DFT results

At the PET-MAD-S 1.6+D3(BJ) (machine-learned potential) level, wurtzite MgTe (P = 2 GPa) shows a cell volume per atom of 31.5 Å3/atom. In the lab, MgTe (P63mc) at ambient pressure shows a volume of 32.42 Å³/atom (diffraction).
According to GFN1-xTB (tight binding), rhombohedral GaAlPAs (R3m, #160) (-2% [0001] uniaxial strain) has a cell volume per atom of 22.0 Å3/atom.
At the OFR2 level, cubic W3Ru (Pm-3n, #223) shows a cell volume per atom of 15.3 Å3/atom.
According to DFT-LDA, C40 CrSi2 (P6222) has a cell volume per atom of 11.4 Å3/atom. In the lab, it shows a volume of 12.02 Å³/atom (diffraction).
At the r²SCAN+rVV10 level, rhombohedral CdB2GeO6 (R-3, #148) shows an electron band mass of 0.48 mₑ.
According to HISS+SOC, tetragonal Pd2CuSn (P4/mmm, #123) has a mean density of states in a window of roughly ±0.2 eV centred on EF of 0.380 states/eV per atom and a mean Fermi speed of 6.880 10⁵ m/s.
According to DFT-LDA, orthorhombic InSnSb2 (Cmmm, #65) has a lowest ω_opt(Γ) (< 0 if imaginary) of 26.89 cm⁻¹.
According to DFT (PBEsol), rock-salt MgSe (Fm-3m, #225) (-1.5% [111] uniaxial strain) has a cell volume per atom of 20.0 Å3/atom.